Q: What does rev-vdW-DF2 give for Bi8S9 (No. 166)?
A: The enthalpy of formation is -0.38 eV/atom.

Task: estimate the HSE06@PBE result for ordered AlSb0.5As0.5 (No. 160) (-2.4% biaxial strain in the (0001) plane, other dimensions held).
Answer: theoretical E_g 1.15 eV

Q: What does MS2 give for HgZn5Te6 (No. 8) (-3% biaxial strain in the (100) plane)?
A: The electron band mass is 0.09 m_e.

Q: What does PBEsol give for GaB3SbAs3 (No. 160) (Cm order with 50% unlike pairs)?
A: The atomic volume is 16.9 Å³ per atom.

Q: What does WC give for Ag2PdPbO4 (No. 119)?
A: The theoretical E_g is 0.00 eV.

Task: estimate the PBE result for MoZr2SiO8 (P-42m) (at 7.5 GPa).
Answer: theoretical E_g 0.00 eV

Q: What does LDA give for ZrAs (No. 225)?
A: The enthalpy of formation is -1.19 eV/atom.

In the lab, unstrained SiC (3C, F-43m) shows a smallest direct gap of 6.0 eV (298 K).
Q: What does GW (G0W0 from PBEsol) give for 4H-SiC (+1.2% biaxial strain in the (0001) plane)?
A: The theoretical direct band gap is 4.280 eV.

In experiments on CuCr2S4 (Fd-3m) at ambient pressure, the volume is 16.91 Å³/atom (diffraction).
Q: What does SevenNet-l3i5 (machine-learned potential) give for cuprokalininite (CuCr2S4) (at 1.5 GPa)?
A: The atomic volume is 16.8 Å³ per atom.

Q: What does PBEsol give for Ti2Te3 (No. 163) (-1.6% uniaxial strain along [0001])?
A: The atomic volume is 23.6 Å³ per atom.

Experimentally, HgTe (zinc blende, F-43m) has a highest zone-centre phonon of 116 cm⁻¹ (film, 1.5 K, resonant Raman scattering).
Q: What does r²SCAN+D3(BJ) give for zinc-blende HgTe (remark: without LO-TO splitting)?
A: The highest optical phonon frequency at Γ is 106 cm-1.

Task: estimate the PBEsol result for PbVN2 (No. 166) (at 12 GPa).
Answer: atomic volume 11.7 Å³ per atom

Task: estimate the PBEsol result for spinel FeCr2S4 (at 10 GPa).
Answer: theoretical E_g 0.00 eV

Task: estimate the PBE result for CoCuAl (Imma) (at 8 GPa).
Answer: net magnetization 0.28 μB per atom

Q: What does SevenNet-0+D3(BJ) (machine-learned potential) give for Lu2InN3 (Immm)?
A: The modulus of rigidity (Hill average) is 84.41 GPa, the isotropic Young's modulus in the Voigt–Reuss–Hill (VRH) scheme is 214.8 GPa, the Poisson's ratio ν_H in the Hill approximation is 0.273, the longitudinal wave speed c_L in a polycrystal is 5.010 km/s, the speed of sound (shear waves, polycrystal) is 2.801 km/s and the θ_D from elastic constants is 394.4 K.

Experiment gives Cu2MnSnS4 (I-42m) a = 5.548, c = 10.844 Å (single crystal, 293 K, single-crystal X-ray diffraction) and a density of 4.38 g/cm³ (tetragonal).
Q: What does PBE give for stannite Cu2MnSnS4?
A: The unit-cell parameter a is 5.515 angstrom, the lattice parameter c is 10.90 angstrom, the D_calc is 4.298 g/cc, the mean NN distance is 2.351 angstrom, the minimum distance from Sn to its nearest neighbors is 2.480 angstrom and the longest Sn–neighbour distance in the first coordination sphere is 2.480 angstrom.